Formula & Symmetry & System & Method & Remark & Result & experiment \\
\hline
(100) P₃Tc₂ surface & C2/m & 20.4 Å film & DFT (r2SCAN) & - & surface formation energy 1.30 J m⁻² & - \\
ZnO2 & Pa-3 & (001) surface, 7.3 Å film & HSE12 & - & EA 2.02 eV & - \\
SScSe & C2/m & - & DFT-PBEsol & without LO-TO splitting & maximum zone-center phonon frequency (no LO-TO splitting) 322 cm-1 & - \\
CoH₆K₂Mg & P3̄ & neutral missing K atom, 30-atom cell & HSEsol & - & electronic density of states near the Fermi level (within about 0.4 eV) 0.186 states/eV per atom & - \\
Al₆CuRu₂ & C2/m & - & BLYP & - & electronic density of states near the Fermi level (within about 0.2 eV) 0.203 states/eV per atom & - \\
Nb3Mo3Si2 & R32 & - & PET-MAD-S 1.6 (machine-learned potential) & - & mean atomic volume 15.5 Å³/atom & - \\
In₅La₃ & Cmcm & - & PET-OMat-S (machine-learned potential) & - & B0 50 GPa & - \\
Hf₅Si₃ & P6₃/mcm & Bi-for-Si substitution, 1 in 12 & r2SCAN+rVV10 & - & electronic density of states near the Fermi level (within about 0.4 eV) 0.477 states/eV per atom & - \\
MgHg3Se2Te2 & Pmm2 & Cu substituting for Hg (next to 2 Se and 2 Te), 1 in 12 & hybrid DFT (HSE06) & doubtful: it includes the strain energy of another functional's geometry & ΔE_sub 0.72 eV & - \\
Al₄CuNiPt₂ & P4mm & - & DFT (r2SCAN) & - & electronic density of states near the Fermi level (within about 0.4 eV) 0.306 states/eV per atom & - \\
Pt2Sn3 & P63/mmc & Rh substituting for Pt, 25% Rh & MS-PBEl & - & electronic density of states near the Fermi level (within about 0.4 eV) 0.318 states/eV per atom & - \\
C₂SbSiTi₄ & P6̄m2 & neutral Sb antisite on the Ti site (site 1 of 2), 32-atom cell & BEEF-vdW & - & electronic density of states near the Fermi level (within about 0.4 eV) 0.537 states/eV per atom & - \\
(100) Ga₂TiZr₂ surface & P4/mbm & 7.0 Å film & r2SCAN+D3(BJ)-ATM & - & magnetic moment per atom 0.49 Bohr magnetons per atom & - \\
inverse Heusler Fe2CoSi & F-43m & - & DFT-PBEsol & - & mean atomic volume 10.6 Å³/atom & - \\
SrIr2B2 & Fddd & Al substituting for B, 1 in 12 & optB88-vdW & doubtful: it includes the strain energy of another functional's geometry & ΔE_sub 0.51 eV & - \\
AlCrMn & I4mm & vanadium-for-Cr substitution, 1 in 9 & DFT (r2SCAN) & - & length of lattice vector a 2.855 angstrom; c 8.736 angstrom; ⟨d⟩ from the doped site to its 13 NNs 2.619 angstrom; volume change per atom 0.775 % & - \\
RhSbO4 & P21/c & - & hybrid DFT (HSE06) & - & calculated Eg 2.47 eV & - \\
TaRh2 & Cmmm & - & rev-vdW-DF2 & doubtful: it includes the strain energy of another functional's geometry & formation energy from the elements -0.60 eV atom⁻¹ & - \\
Ga₆SSe₅ & Cm & 2D sheet, 1 layer & PBEsol+D3(BJ) & - & calculated smallest direct gap 2.143 eV & - \\
LaOS & Cmce & - & AM05 & - & calculated Eg 1.37 eV & optical gap 2.56 eV (the onset of absorption within the sulphur pairs, at an unstated temperature, by diffuse reflectance, on a powder) \\
AlCrMn₂ & P4/mmm & - & DFT (LDA) & doubtful: the run may have ended in a false, metastable or unconverged electronic or spin state & electronic density of states near the Fermi level (within about 0.4 eV) 1.594 states/eV per atom; highest spin moment of any atom 0.000 μ_B & - \\
(112̄0) Mo₂O₃ surface & R3̄c & 9.3 Å film & DFT (r2SCAN) & - & work function Φ 4.03 eV & - \\
Cd₅HgMg₂Te₈ & Cm & - & SevenNet-0+D3(BJ) (machine-learned potential) & - & B0 39 GPa & - \\
RbScTe2 & R-3m & (11-20) surface, 8.5 Å film & HISS & - & ionization energy 4.95 eV & - \\
theta-Al₂Cu & - & - & LAK & - & electronic density of states near the Fermi level (within about 0.4 eV) 0.318 states/eV per atom & - \\
As₁₄Au₂Te₁₉ & P1 & close pair & PET-OMat-S (machine-learned potential) & doubtful: it includes the strain energy of another functional's geometry & E_int of the pair (< 0 for attraction) -0.777 eV & - \\
Bi₂O₁₀Se₃ & C2/c & Si-for-Se substitution (3-fold site), 1 in 6 & SCAN+rVV10 & doubtful: it includes the strain energy of another functional's geometry & ΔE_sub -4.91 eV & - \\
(010) Cl₃HgTl surface & Pnma & 4.3 Å film & DFT (r2SCAN) & - & ionization energy 7.31 eV & - \\
(110) Pd₄Te surface & P4̄2₁c & 7.6 Å film & DFT (r2SCAN) & - & work function Φ 4.48 eV & - \\
(111) BNi₆Y₂ surface & Fm3̄m & 13.4 Å film & hybrid DFT (HSE06) & - & work function Φ 3.76 eV & - \\
D03-ordered AlFe₃ & - & Hf-for-Al substitution, 1 in 8 & mBEEF & doubtful: it includes the strain energy of another functional's geometry & ΔE_sub 0.65 eV & - \\
AgInLaSr & - & (110) thin film, about 8 Å thick & DFT-PBEsol & - & work function Φ 3.18 eV & - \\